At the DFT (PBE) level, B82 Ni$_2$In (pressurized to 4 GPa) shows an average volume per atom of 13.8 Å³/atom. In the lab, Ni2In (P63/mmc) at ambient pressure shows a volume of 13.56 Å³/atom (diffraction).
According to DFT-LDA, the barium magnesium zirconium antimonide Ba$_3$Mg$_2$Zr$_3$Sb$_{10}$ (No. 38) (remark: doubtful: it includes the strain energy of another functional's geometry) has a formation energy of -0.50 eV per atom.